Simulation summary

formula & symmetry & system & method & result & experiment \\
\hline
rhombohedral BaO$_{3}$Sb & R$\bar{3}$, #148 & - & HSE12s & calculated smallest direct gap 2.853 eV & BaO3Sb (breathing-distorted cubic perovskite, Fm-3m): smallest direct gap 2.54 eV (powder, 300 K, diffuse reflectance spectroscopy) \\
Pb2Sb2O4BrCl & Amm2 & -0.8% uniaxial strain along [001] & DFT-HSE06 & calculated smallest direct gap 2.804 eV & - \\
tetragonal ordered Sc$_{0.25}$Ga$_{0.5}$Al$_{0.25}$N & I$\bar{4}$, #82 & - & DFT-HSE06 & calculated smallest direct gap 4.395 eV; hole mass (harmonic mean over directions) 2.611 m_e & - \\
monoclinic Ga$_{2}$SSe$_{2}$ & Cm, #8 & - & HSEsol & calculated smallest direct gap 1.632 eV & - \\
YInO3 & Pnma & +2.25% shear strain between [001] and [010] & DFT-HSE06 & calculated smallest direct gap 4.291 eV & - \\
tetragonal ordered Si$_{0.125}$Ge$_{0.875}$ & P$\bar{4}$m2, #115 & at 2 gigapascals & DFT-HSE06 & calculated smallest direct gap 1.084 eV & - \\
cubic AlAsO$_{6}$Sr$_{2}$ & Fm$\bar{3}$m, #225 & +2% axial strain along [111] at fixed cross-section & HSE03 & calculated smallest direct gap 2.723 eV & - \\
triclinic O$_{2}$S & P1, #1 & at 1 gigapascals & N12-SX & calculated smallest direct gap 4.742 eV & - \\
trigonal Mg$_{2}$O$_{4}$Si & P$\bar{3}$m1, #164 & - & DFT-HSE06 & calculated smallest direct gap 6.668 eV & Mg2O4Si (forsterite, Pnma): optical gap 7.5 eV (single crystal, onset of absorption, possibly excitonic, band gap may be higher, optical transmission) \\
triclinic ordered BaGaTa$_{0.5}$Nb$_{0.5}$O$_{5}$ & P$\bar{1}$, #2 & under biaxial strain of +2.4% in the (001) plane, other dimensions fixed & DD-r²SCANH+SOC & calculated smallest direct gap 5.613 eV & - \\
magnesium oxide MgO & - & -2% axial strain in the [001] direction & evGW0@r²SCAN & calculated smallest direct gap 8.282 eV & unstrained MgO (rock-salt, Fm-3m): band gap 7.8 eV (approximate) \\
monoclinic ordered In$_{0.5}$Al$_{0.5}$S$_{0.5}$Se$_{0.5}$ & Pm, #6 & - & r²SCAN+D3(BJ) & calculated smallest direct gap 1.622 eV & - \\